Q: What does SevenNet-0 (machine-learned potential) give for MgZn2Se3 in #25?
A: The lowest optical phonon at the zone centre (negative if imaginary) is 41.16 cm⁻¹.

Q: What does HSE06 give for Pb3Sn2S5 in #12 (+3.38% shear deformation between [100] and [010])?
A: The calculated band gap is 0.4 eV.

In experiments on unstrained MnB2 (AlB2 type, P6/mmm), the saturation moment per atom is 0.0633 μB.
Q: What does PBE give for MnB2 in P6/mmm (+0.8% biaxial strain in the (0001) plane)?
A: The net moment is 0.0 μB per atom.

Task: estimate the PBE result for rubidium triiodoplumbate (RbPbI3) in #62.
Answer: mean electron mass 0.49 electron masses

Q: What does GFN1-xTB (tight binding) give for ordered Si0.5Ge0.25Sn0.25 in #25 (+3% biaxial strain in (001), no Poisson relaxation)?
A: The energy relative to the unstrained cell is 21.48 meV/atom and the mean in-plane stress, positive in tension is 4.294 GPa.

As measured, InTe (Fm-3m) has a volume of 29.22 Å³/atom (diffraction).
Q: What does r2SCAN+D3(BJ) give for indium(II) telluride (InTe) in #194?
A: The volume is 30 Å³ per atom.

Task: estimate the WC result for YSc3In2N6 in Cm (remark: doubtful).
Answer: mean electron mass 0.35 electron masses

Q: What does PBEsol give for CaTiCl5 in C2/c (+1.5% uniaxial strain along [001], other dimensions held)?
A: The net moment is 0.1 μB per atom.

Q: What does r²SCAN give for Ag2Nb3S6Te in #38 (-1.5% biaxial strain parallel to (001))?
A: The lattice constant a is 8.098 Å, the lattice constant b is 9.822 Å, the lattice constant c is 5.826 Å, the density is 5.836 g/cm³, the mean distance to the nearest neighbour is 2.472 Å and the shortest distance from Ag to its first shell of neighbours is 2.507 Å.

Task: estimate the r2SCAN+D3(BJ) result for B4N3Sb in #187.
Answer: energy of formation 1.2 eV per atom

Task: estimate the PBE0 result for Y2InGaO6 in R3.
Answer: calculated band gap 5.2 eV

Q: What does r2SCAN+D3(BJ)-ATM give for ordered In1.5Ga0.5O3 in #155?
A: The energy of formation is -1.9 eV per atom.

Q: What does r²SCAN give for hexagonal yttrium disilicide?
A: The lowest optical phonon at the zone centre (negative if imaginary) is 132.9 cm⁻¹.

Q: What does vdW-DF-C09 give for Sr3SnZr2O9 in Cmmm (at 12 GPa)?
A: The hole mass (harmonic mean over directions) is 1.140 m_e.

As measured, CuCl (F-43m) has a highest zone-centre phonon of 173 cm⁻¹ (single crystal, 80 K, Raman).
Task: estimate the PBEsol result for zinc-blende CuCl in F-43m (remark: without LO-TO splitting).
Answer: top optical phonon 167 cm⁻¹

As measured, Sn (I41/amd) has a volume of 27.06 Å³/atom (298 K, diffraction).
Q: What does PBEsol give for hexagonal diamond elemental tin?
A: The volume is 35 Å³ per atom.